Simulation summary

| compound | space group | system | theory | remark | result | lab value |
|---|---|---|---|---|---|---|
| ScBAs2 | Cm, No. 8 | - | GGA-PBE | - | unit-cell parameter a 15.40 Å; b lattice parameter 3.455 Å; c-axis length 8.260 Å | - |
| lanthanum dicarbide | - | (001)-oriented film, thickness ≈ 13 Å, Ge substituted for the outermost C | PBE+D3(BJ) | - | electron work function 4.91 eV | - |
| Ga3InGeO8 | P1, No. 1 | neutral O self-interstitial, 26 atoms per supercell | LDA | - | maximum host-atom displacement Δr_max 0.993 Å | - |
| MnSc2Se4 | I4_1/amd, No. 141 | substitutional Zn impurity at the Mn site, 1 out of 4 | SevenNet-0 (machine-learned potential) | - | ΔE_sub -0.39 eV | - |
| TiGe2O6 | C2, No. 5 | (001) surface, 5.8 Å thick film | GGA-PBEsol | - | calculated energy band gap 2.37 eV | - |
| zinc-blende cadmium telluride | F-43m, No. 216 | (110) surface, 6.9 Å thick film | CHGNet 0.3.0 (machine-learned potential) | - | γ_surf 0.07 J/m² | - |
| tetragonal lanthanum oxychloride | - | (101) surface, 14.2 Å thick film | GGA-PBE | - | γ_surf 0.74 J/m² | - |
| MoW2Si6 | C222, No. 21 | (001) surface, 6.6 Å thick film | PET-OMat-S+D3(BJ) (machine-learned potential) | - | γ_surf 2.58 J/m² | - |
| La2FeO2S2 | C2/m | (010) surface, 3.9 Å film | GGA-PBEsol | - | IP 3.10 eV | - |
| La2SSe2 | P-6m2, No. 187 | (11-20) surface, 7.0 Å thick film | GGA-PBEsol | - | conduction band minimum below the vacuum level 2.80 eV | - |
| BiSbS3 | Cm | - | revPBE+D3(BJ) | - | calculated energy band gap 0.95 eV | - |
| CsBSe3 | P21/c | - | GGA-PBEsol | - | calculated energy band gap 1.59 eV | - |
| CrNb2CN2 | Immm | - | GGA-PBE | - | magnetic moment 0.36 Bohr magnetons per atom | - |
| ZrTiCN | P4/mmm, No. 123 | (110) surface, 4.5 Å thick film | LDA | doubtful: it includes the strain energy of another functional's geometry | γ_surf 1.84 J/m² | - |
| SnGaAg2 | P-6m2, No. 187 | (11-20) surface, 6.5 Å thick film | GGA-PBEsol | doubtful | N(E) within ~0.2 eV of EF 0.332 states/eV per atom | - |
| ordered Zr0.5Ti0.5O2 | P2_1, No. 4 | (001) surface, 10.3 Å thick film | GGA-PBEsol | - | calculated direct gap Eg,dir 2.646 eV | bulk Zr0.5Ti0.5O2 (alloy, Pbcn): band gap 3.65 eV (diffuse reflectance at room temperature) |
| C15 Ir2Y | - | neutral H at an interstitial site, supercell size: 24 atoms, chemical potential limit: Y-rich | LAK | doubtful: it includes the strain energy of another functional's geometry | formation enthalpy 0.49 eV | - |
| Be2PI | R3m, No. 160 | two-dimensional (2D) nanosheet, 1-layer slab | HSE | doubtful | conduction band minimum below the vacuum level 3.41 eV | - |
| CaSeO4 | I41/a | H substituting for O, 1 in 16 | r²SCAN | - | c-axis length 11.60 Å; ⟨dNN⟩ at the dopant site 2.073 Å; volume change per atom 1.057 % | - |
| sulvanite copper niobium selenide | - | - | r²SCAN+D3(BJ)-ATM | - | effective mass of electrons 1.05 m_e | - |
| Hf2SSe2Te | Cm | sheet, 1 layer | PBE+D3(BJ) | - | electron work function 4.82 eV | - |
| Al2In4B2Sb7As | Amm2, No. 38 | - | MACE-MPA-0 (machine-learned potential) | - | B0 51 GPa | - |
| AlGa2P2As | P3m1, No. 156 | (11-20) surface, 7.8 Å thick film | PBE+D3 | - | calculated direct gap Eg,dir 1.506 eV | - |
| Ga3As2Bi | I-4m2, No. 119 | - | MACE-MPA-0 (machine-learned potential) | - | formation energy from the elements -0.20 eV atom⁻¹ | - |
| In2Ga2SbAs3 | R3m | neutral As-on-In antisite (next to 3 As and 1 Sb), 32-atom cell, from the pure elements | r²SCAN+SOC | doubtful: it includes the strain energy of another functional's geometry | formation enthalpy 1.92 eV | - |
| Ti5Te4 | I4/m, No. 87 | neutral Te on the Ti site (12-fold site), supercell size: 27 atoms, chemical potential limit: Te-rich | PET-OMat-S (machine-learned potential) | - | formation enthalpy 0.21 eV | - |
| Al2Sc5N7 | C2/m, No. 12 | - | r²SCAN | - | unit-cell parameter a 10.28 Å; b lattice parameter 3.095 Å; c-axis length 9.401 Å; lattice parameter β (conventional cell) 96.38 deg | - |
| Mg2SO | P4/mmm, No. 123 | (110) surface, 9.7 Å thick film | GGA-PBE | - | conduction band minimum below the vacuum level 2.43 eV | - |
| Cr2WMoSr4O12 | I4/mmm, No. 139 | - | PET-OMat-S (machine-learned potential) | not the ground state; doubtful: the cell and its end members may not have kept one structure | enthalpy of mixing ΔH_mix from the P4/mmm end members Sr2MoCrO6 and Sr2WCrO6 -15.37 meV per atom | - |
| ZnCdMg2O4 | P3m1, No. 156 | - | LDA | doubtful | ε(0) 7.7 | - |
| Ti2Co2NiSi4 | P3m1 | (11-20) surface, 3.7 Å film | GGA-PBEsol | - | mean distance to the closest neighbouring atom 2.214 Å; vertical distance between the film's topmost and bottommost nuclei 2.562 Å; shortest interatomic distance d_min 2.150 Å | - |
| CdGeI4 | Pm, No. 6 | two-dimensional (2D) nanosheet, 1-layer slab | PBE+D3(BJ) | - | IP 5.88 eV | - |